DFT results

## cubic AgI (silver(I) iodide) (Fm-3m, no. 225)
revPBE results
volume: 31.4 Å³/atom
measured: AgI (P6mm): volume = 34.45 Å³/atom (diffraction)

## hexagonal VWSe2Te2 (P-6m2, no. 187)
rev-vdW-DF2 results
volume: 22.5 Å³/atom

## orthorhombic CdHg2ZnTe4 (cadmium mercury zinc telluride) (Pmm2, no. 25), +2.4% uniaxial strain along [001]
DFT (PBE) results
volume: 35.0 Å³/atom

## matlockite PbFCl, -1.5% uniaxial strain along [001]
DFT (PBE) results
volume: 21.1 Å³/atom
measured: unstrained PbFCl (P4/nmm): volume = 20.40 Å³/atom (diffraction)

## Nb6PtPd (P4/mmm)
DFT (PBE) results
volume: 17.3 Å³/atom

## rhombohedral Li2BiSbO6 (R3, no. 146), +0.8% biaxial strain in the (0001) plane
DFT (PBEsol) results
volume: 12.1 Å³/atom

## trigonal TiSn2S5Se (P3m1, no. 156)
PBE+D3(BJ) results
volume: 21.7 Å³/atom

## trigonal GaAlAsSb (P3m1, no. 156), +0.8% biaxial strain in the (0001) plane
DFT (PBE) results
volume: 27.0 Å³/atom

## GeSiO4 (Imm2), at 7.5 GPa
PET-OMat-S (machine-learned potential) results
volume: 15.8 Å³/atom

## trigonal Li2H (lithium hydride) (P-3m1, no. 164)
SevenNet-0 (machine-learned potential) results
volume: 12.0 Å³/atom

## tetragonal CSi5 (I-4m2, no. 119)
PET-OMat-S (machine-learned potential) results
volume: 16.7 Å³/atom

## rhombohedral Bi3Se4 (bismuth selenide) (R-3m, no. 166), +1.6% uniaxial strain along [1-100]
r2SCAN+rVV10 results
volume: 29.1 Å³/atom
measured: unstrained Bi3Se4 (R-3m): volume = 29.67 Å³/atom (diffraction)

## Co3NiSi8 (R-3m)
DFT (PBE) results
volume: 12.9 Å³/atom

## tetragonal SrAuSi3 (strontium gold silicide) (I4mm, no. 107), +1.5% biaxial strain in the (001) plane
revPBE+D3(BJ) results
volume: 19.0 Å³/atom

## trigonal Ga5AlN6 (gallium aluminum nitride) (P3m1, no. 156), -1.2% biaxial strain in the (10-10) plane
DFT (r2SCAN) results
volume: 11.0 Å³/atom

## orthorhombic In3Al3P3Sb2As (Pmm2, no. 25)
DFT (PBE) results
volume: 26.7 Å³/atom

## tetragonal TaNbRu2 intermetallic (P4/mmm, no. 123)
optB88-vdW results
volume: 16.1 Å³/atom

## tetragonal ErNi2B2C (I4/mmm, no. 139)
DFT (PBEsol) results
volume: 10.5 Å³/atom

## orthorhombic In2NP (Pmc21, no. 26)
DFT (PBE) results
volume: 20.8 Å³/atom

## cubic SnS2O6 (Pa-3, no. 205)
AM05 results
volume: 14.5 Å³/atom

## RbSrBr2I (P4/mmm)
DFT (PBE) results
remark: doubtful
volume: 46.5 Å³/atom

## monoclinic Co2PtNi intermetallic (C2/m, no. 12)
DFT (PBEsol) results
volume: 11.7 Å³/atom

## trigonal Fe2Ni intermetallic (P-3m1, no. 164), -2% biaxial strain in the (0001) plane
EAM (force field) results
volume: 11.1 Å³/atom

## tetragonal ScYAl2O6 (scandium yttrium aluminum oxide) (P4/mmm, no. 123)
DFT (LDA) results
volume: 9.5 Å³/atom

## rhombohedral GaAlO3 (gallium aluminum oxide) (R3c, no. 161), -3% uniaxial strain along [0001]
DFT (PBE) results
volume: 9.2 Å³/atom

## monoclinic Ag2GeTe3 (Cc, no. 9)
MACE-MPA-0 (machine-learned potential) results
volume: 32.4 Å³/atom

## trigonal SnSi3C2Ge2 (P3m1, no. 156)
DFT (PBE) results
volume: 16.2 Å³/atom

## hexagonal Mo3ReS8 (molybdenum rhenium sulfide) (P-6m2, no. 187), -2.4% biaxial strain in the (0001) plane
GFN1-xTB (tight binding) results
remark: doubtful: it relaxed to a cell whose proportions differ from the given one's by over 8%
volume: 17.0 Å³/atom

## C2Si3 (Cm), -3.6% uniaxial strain along [100]
DFT (PBEsol) results
volume: 11.7 Å³/atom

## tetragonal BaPbHf2O6 (barium lead hafnium oxide) (P4/mmm, no. 123), -3% biaxial strain in the (001) plane
MACE-MPA-0 (machine-learned potential) results
volume: 14.0 Å³/atom

## trigonal PbCdS2 (lead cadmium sulfide) (P3m1, no. 156), at 3 GPa
DFT (PBE) results
volume: 28.7 Å³/atom

## SbBP2 (P-3m1)
rev-vdW-DF2 results
volume: 17.6 Å³/atom